Computed values

PBEsol gives HfV2Al4 (I4/mmm) (remark: without LO-TO splitting) a maximum zone-center phonon frequency (no LO-TO splitting) of 415 cm^-1. r2SCAN gives triclinic Li2ScTlS2Se2 (#1) (-2.25% uniaxial strain along [010], other dimensions held) (remark: without LO-TO splitting) a maximum zone-center phonon frequency (no LO-TO splitting) of 375 cm^-1. r2SCAN predicts that tetragonal Ta3Ga (#123) (remark: without LO-TO splitting) has a maximum zone-center phonon frequency (no LO-TO splitting) of 205 cm^-1. BLYP predicts that tetragonal BaCo2Ge2 (#139) (remark: without LO-TO splitting) has a maximum zone-center phonon frequency (no LO-TO splitting) of 254 cm^-1. r2SCAN predicts that Mn6InGaC2 (Fm-3m) (-2% uniaxial strain along [001]) (remark: without LO-TO splitting) has a maximum zone-center phonon frequency (no LO-TO splitting) of 684 cm^-1. r2SCAN+D3(BJ)-ATM gives rhombohedral NaGeCl3 (#161) (remark: without LO-TO splitting) a maximum zone-center phonon frequency (no LO-TO splitting) of 300 cm^-1. MACE-MPA-0+D3(BJ) (machine-learned potential) gives trigonal ordered Hf0.25Zr0.25Ti0.5S2 (#156) (-2% uniaxial strain along [11-20]) (remark: without LO-TO splitting) a maximum zone-center phonon frequency (no LO-TO splitting) of 354 cm^-1. PBEsol predicts that ceria (CeO2) (#225) (-3% biaxial strain in the (110) plane) (remark: without LO-TO splitting) has a maximum zone-center phonon frequency (no LO-TO splitting) of 487 cm^-1. Experiment gives unstrained CeO2 (fluorite, Fm-3m) a highest zone-centre phonon of 465 cm⁻¹. EAM (force field) predicts that monoclinic NiPt2Au9 (#12) (-1.5% biaxial strain in the (001) plane) (remark: without LO-TO splitting) has a maximum zone-center phonon frequency (no LO-TO splitting) of 171 cm^-1. r2SCAN predicts that Au3In (P4/mmm) (remark: without LO-TO splitting) has a maximum zone-center phonon frequency (no LO-TO splitting) of 156 cm^-1. PET-OMat-S (machine-learned potential) predicts that tetragonal ordered BeMg0.5Hg0.5Se2 (#82) (remark: without LO-TO splitting) has a maximum zone-center phonon frequency (no LO-TO splitting) of 486 cm^-1. HSE06 gives SrGeCl6 (Fm-3m) (remark: without LO-TO splitting) a maximum zone-center phonon frequency (no LO-TO splitting) of 345 cm^-1. PBEsol gives tetragonal V2Ir3Al (#123) (remark: without LO-TO splitting) a maximum zone-center phonon frequency (no LO-TO splitting) of 365 cm^-1. SevenNet-0 (machine-learned potential) predicts that YCuInGa4 (P4/mmm) (remark: without LO-TO splitting) has a maximum zone-center phonon frequency (no LO-TO splitting) of 177 cm^-1. HSE06 gives cubic CaLaCoGa (#216) (remark: not the ground state; without LO-TO splitting) a maximum zone-center phonon frequency (no LO-TO splitting) of 181 cm^-1. PET-MAD-S 1.6 (machine-learned potential) predicts that tetragonal FrLiCuPo2 (#119) (remark: doubtful: it relaxed to a cell whose proportions differ from the given one's by over 8%; without LO-TO splitting) has a maximum zone-center phonon frequency (no LO-TO splitting) of 339 cm^-1. vdW-DF-cx gives 1T-TaSe2 (remark: without LO-TO splitting) a maximum zone-center phonon frequency (no LO-TO splitting) of 266 cm^-1. MACE-MPA-0 (machine-learned potential) predicts that tetragonal Ti3V3C5N (#123) (remark: without LO-TO splitting) has a maximum zone-center phonon frequency (no LO-TO splitting) of 659 cm^-1. PBEsol gives orthorhombic BeHgZnS3 (#44) (+1.5% biaxial strain in the (100) plane, other dimensions held) (remark: without LO-TO splitting) a maximum zone-center phonon frequency (no LO-TO splitting) of 524 cm^-1. PBEsol predicts that L12 CrNi3 (remark: without LO-TO splitting) has a maximum zone-center phonon frequency (no LO-TO splitting) of 288 cm^-1. PBEsol gives tetragonal Ca2PtAuN (#123) (remark: without LO-TO splitting) a maximum zone-center phonon frequency (no LO-TO splitting) of 821 cm^-1. PBEsol predicts that PdFeOTe (P4/nmm) (remark: without LO-TO splitting) has a maximum zone-center phonon frequency (no LO-TO splitting) of 563 cm^-1. rVV10 gives trigonal IrSF (#156) (at 6 GPa) (remark: without LO-TO splitting) a maximum zone-center phonon frequency (no LO-TO splitting) of 460 cm^-1. r2SCAN gives NbRh3Cd2 (P4/mmm) (remark: without LO-TO splitting) a maximum zone-center phonon frequency (no LO-TO splitting) of 217 cm^-1.